Calculated properties

CuPt-ordered InGaSb2 [R3m], +2% uniaxial strain along [0001] by PBE+D3(BJ) => average volume per atom 32.6 Å^3/atom
LaFeSi [P4/nmm], -4.5% uniaxial strain along [001] by r2SCAN => DOS within ~0.2 eV of EF 0.886 states/eV per atom, strain-induced change in total energy 6.074 meV atom⁻¹, uniaxial stress (tension positive) -2.308 GPa
Li2NbOsO6 [R3] by WC => total magnetic moment per atom 0.21 Bohr magnetons per atom
InGa2AlP4 [Pm], +1% biaxial strain in the (010) plane by GFN1-xTB (tight binding) => average volume per atom 23.2 Å^3/atom
SiC [P63/mmc] by LDA => average volume per atom 14.1 Å^3/atom [experiment: SiC (R3m): volume 10.33 Å³/atom (diffraction)]
Y2Se2Te [I-4m2] by GW (G0W0@PBE) => calculated minimum direct band gap 1.603 eV
TiSi [Cmmm], +3% biaxial strain in the (100) plane by PBEsol (remark: doubtful) => strain-induced change in total energy 14.86 meV atom⁻¹
SnSi5C6 [P3m1] by SevenNet-l3i5+D3(BJ) (machine-learned potential) => formation enthalpy -0.05 eV/atom
W2NbCN2 [P3m1] by r2SCAN => DOS within ~0.2 eV of EF 0.330 states/eV per atom
SnZrBi2Br2, 2D sheet by PBEsol => work function φ 4.33 eV
ordered In0.4Ga0.6P0.2Sb0.8 [R3m], -3% biaxial strain in the (10-10) plane, other dimensions held by PBE => strain-induced change in total energy 20.18 meV atom⁻¹, mean biaxial stress (tension positive) -3.690 GPa
Al4TeSe2S [P3m1], on the lattice of Ga4TeSe2S by PBE+D3(BJ) => mean nearest-neighbour distance 2.477 angstrom, mean Al-site bond distance (CN = 4) 2.501 angstrom